DFT results

With DFT (PBEsol), we obtain for an orthorhombic FeTe$_{2}$(001) slab (7.8 Å thin film) (remark: doubtful) a density of electronic states g(E) within roughly 0.2 eV on either side of the Fermi level of 0.991 states/eV per atom.
With PBEsol+D3, we obtain for a cubic SrB$_{6}$(311) slab (Pm$\bar{3}$m) (6.3 Å thin film) (remark: doubtful: it includes the strain energy of another functional's geometry) a surface energy γ of 2.79 J m⁻².
With HSE06 hybrid DFT, we obtain for NiO (Fm-3m) (remark: not the ground state) a maximum spin magnetic moment on a single atom of 1.716 μ_B. When it is measured, the ordered moment is 1.77 μB (for Ni).
With MACE-MPA-0+D3(BJ) (machine-learned potential), we obtain for monoclinic ScBiSb$_{2}$Te$_{6}$ (Pm) an E$_{form}$ of -0.42 eV atom⁻¹.
Calculations on the (001) surface of PtSiS (P213) (5.8 Å film) with DFT (PBE) yield a nearest-neighbor distance averaged over all atoms of 2.252 angstrom, a slab thickness d between the centres of the outermost atoms of 4.099 angstrom and a min. internuclear distance of 2.193 angstrom.
With DFT (PBEsol), we obtain for a tetragonal Ag$_{2}$InGaSe$_{4}$(100) slab (I$\bar{4}$) (15.0 Å thin film) a computed energy gap of 0.41 eV. In experiments on bulk AgGa0.5In0.5Se2 (alloy, I-42d), the band gap is 1.4 eV (optical transmission edge).
With PW91, we obtain for a 2D slab of monoclinic H$_{4}$FeMnO$_{4}$ (P2/m) (N = 2 layers) (remark: not the ground state) a computed energy gap of 0.17 eV.
With PET-OMat-S+D3(BJ) (machine-learned potential), we obtain for neutral molybdenum on the tungsten site (site 1 of 2) in hexagonal ordered W$_{0.75}$Mo$_{0.25}$S$_{2}$ (P$\bar{6}$m2) (48 atoms per supercell, pure elements as reference) a formation energy of -0.18 eV.
Calculations on a neutral boron monovacancy in tetragonal LaCo$_{2}$B$_{2}$ (I4/mmm) (supercell of 25 atoms) with DFT (PBEsol) yield an average outward relaxation of the first-neighbor shell around the defect of 0.006 angstrom and a greatest distance moved by any host atom of 0.049 angstrom.
With DFT (PBEsol), we obtain for an orthorhombic CoNi$_{2}$Si$_{6}$(001) slab (Immm) (5.7 Å thin film) a vacuum work function of 5.05 eV.
With DFT (PBE), we obtain for a rhombohedral AgSnTeSe(11$\bar{2}$0) slab (R3m) (6.3 Å thin film) a nearest-neighbor distance averaged over all atoms of 2.757 angstrom, a slab thickness d between the centres of the outermost atoms of 4.300 angstrom and a min. internuclear distance of 2.672 angstrom.
With DFT (PBEsol), we obtain for a hexagonal MgS(10$\bar{1}$0) slab (P6$_{3}$mc) (10.4 Å thin film) an E$_{vac}$ − E$_{VBM}$ of 6.10 eV.
Calculations on monoclinic ordered Sn$_{0.5}$Ge$_{0.5}$F$_{2}$ (P2$_{1}$) with rVV10 (remark: doubtful) yield an effective mass of electrons of 0.79 m_0.
With SevenNet-l3i5 (machine-learned potential), we obtain for BaSrSnTiO6 (Pmm2) a bulk modulus B of 133 GPa.
Calculations on rhombohedral Y$_{2}$AlGaO$_{6}$ (R$\bar{3}$) with PW91 yield a V/N of 10.9 Å3/atom.
With DFT (PBE), we obtain for magnesium at the indium position (next to 1 As and 3 P) in orthorhombic In$_{6}$P$_{5}$As (C222) (1-in-12 replacement) a substitutional energy of 0.12 eV.
With revPBE, we obtain for an orthorhombic TiWO$_{5}$(100) slab (Pmn2$_{1}$) (9.5 Å thin film) an E$_{vac}$ − E$_{VBM}$ of 6.32 eV.
With DFT (PBEsol), we obtain for a neutral oxygen monovacancy (next to 2 Hf and 1 Sn) in orthorhombic HfSnO$_{4}$ (Cmmm) (+3% biaxial strain in the (001) plane ({001} in the parent tetragonal cell), 24-atom supercell) an average outward relaxation of the first-neighbor shell around the defect of -0.143 angstrom and a greatest distance moved by any host atom of 0.702 angstrom.
With DFT (PBE), we obtain for rhombohedral GaLaO$_{3}$ an orientationally averaged electronic relative permittivity ε$_{r}$,∞ of 4.981, a mean long-wavelength refractive index of 2.232 and a birefringence n$_{∥}$ − n$_{⊥}$ relative to the optic axis of -0.071.
With optB88-vdW, we obtain for bromine at the tellurium position (site 2 of 3) in trigonal ordered PtTe$_{1.75}$S$_{0.25}$ (P3) (1-in-21 replacement) (remark: doubtful: it includes the strain energy of another functional's geometry) a substitutional energy of 0.10 eV.
Calculations on a 2D slab of monoclinic ordered Mg$_{0.5}$Cd$_{0.5}$Cl$_{2}$ (C2/m) (1-layer slab) with PBE+D3(BJ) yield an energy of cleavage of 0.19 J m⁻².
Calculations on a rhombohedral ordered Si$_{0.5}$Sn$_{0.5}$(0001) slab (R$\bar{3}$m) (13.7 Å thick hydrogen-passivated film) with PBE+D3 yield an EA of 3.73 eV.
Calculations on hexagonal Ti$_{4}$CdAlC$_{2}$ (P$\bar{6}$m2) with DFT (PBEsol) yield a density of electronic states g(E) within roughly 0.4 eV on either side of the Fermi level of 0.545 states/eV per atom.
With DFT (PBE), we obtain for the (11-20) surface of AuInTe2 (P3m1) (6.9 Å film) a nearest-neighbor distance averaged over all atoms of 2.757 angstrom, a slab thickness d between the centres of the outermost atoms of 5.265 angstrom and a min. internuclear distance of 2.669 angstrom.
Calculations on orthorhombic HfTaTi$_{2}$O$_{8}$ (Cmm2) with r2SCAN meta-GGA (remark: doubtful) yield a density of electronic states g(E) within roughly 0.4 eV on either side of the Fermi level of 0.301 states/eV per atom and a DOS spin polarization near E$_{F}$ of 80.93 %.
With PBE+D3(BJ), we obtain for a 2D slab of Janus SnSSe (P3m1) (N = 2 layers) (remark: doubtful) an EA of 5.03 eV.
Calculations on orthorhombic NbWB$_{2}$ (Amm2) with DFT (PBE) yield a density of electronic states g(E) within roughly 0.2 eV on either side of the Fermi level of 0.363 states/eV per atom and an average band velocity magnitude at E$_{F}$ of 6.069 10⁵ m/s.
Calculations on a (110) film of InSb (about 12 Å thick) with DFT (PBE) yield an E$_{vac}$ − E$_{VBM}$ of 4.53 eV.
With r2SCAN meta-GGA, we obtain for gallium at the tin position in hexagonal KSnAs (P6$_{3}$mc) (1-in-8 replacement) a net spin magnetisation per cell of 0.999 μ_B and a maximum spin magnetic moment on a single atom of 0.159 μ_B.
Calculations on triclinic In$_{2}$Ga$_{3}$AlAs$_{5}$P (P1) with DFT (PBE) yield an average distance d$_{avg}$ from P to the 4 nearest atoms of 2.465 angstrom.
Calculations on the (010) surface of BiSbSeTe2 (Cm) (4.2 Å film) with WC yield an EA of 3.39 eV.
With revPBE+SOC, we obtain for the (001) surface of Ta (Im-3m) (10.0 Å film) a density of electronic states g(E) within roughly 0.2 eV on either side of the Fermi level of 0.917 states/eV per atom.